Compound & Space group & Functional & Volume [Å³/atom] & observed \\
\hline
beta-SrCN$_2$ & - & DFT (LDA) & 16.3 & volume = 17.12 Å³/atom (293 K, diffraction) \\
rocksaline MgMoN$_2$ & - & DFT (r2SCAN) & 9.6 & volume = 9.68 Å³/atom (298 K, diffraction) \\
rhombohedral CNH$_6$F & No. 160 & PET-OMAD-S+D3(BJ) (machine-learned potential) & 8.0 & - \\
monoclinic Nb$_3$Fe & No. 12 & PET-OMat-S (machine-learned potential) & 16.4 & - \\